Computed values

DFT (r2SCAN) run on orthorhombic ordered Cd0.75Mg0.25S0.75Se0.25 (Amm2) finished: CBM effective mass = 0.17 m_0
GW (G₀W₀@r²SCAN) run on orthorhombic hafnium oxide (Pbcn), uniaxial [001] strain of +0.75% finished: calculated direct band gap = 6.809 eV; vs experiment: unstrained HfO2 (monoclinic, P21/c): smallest direct gap 5.61 eV (powder, 300 K, diffuse reflectance)
GFN1-xTB (tight binding) run on trigonal ordered ZrS1.25Se0.5Te0.25 (P3m1), 8 GPa (remark: doubtful: it relaxed to a cell whose proportions differ from the given one's by over 8%) finished: average volume per atom = 20 Å^3/atom
DFT (r2SCAN) run on CsRbCu2SbP (P-3m1) finished: mean density of states in a window of roughly ±0.4 eV centred on EF = 0.668 states/eV per atom